First-principles data

compound	space group	case	theory	result	experiment
clinopyroxene MgGeO3	-	-	PBEsol	cell parameter a 9.642 Å; unit-cell edge length b 8.970 Å; unit-cell edge length c 5.193 Å; theoretical density 4.363 g/cm^3; average nearest-neighbour interatomic distance 1.818 Å; ∠(a, c) of the conventional cell 100.7 °	a = 9.604, b = 8.937, c = 5.16 Å (298 K, X-ray powder diffraction, on the paper's own axes); MgGeO3 (ilmenite, R-3): density = 4.97 g/cm³
(0001)-oriented Ga2 Li3 surface	R-3m, No. 166	film 13.8 angstroms in thickness	r2SCAN+D3(BJ)	surface energy 2.2 J m-2	-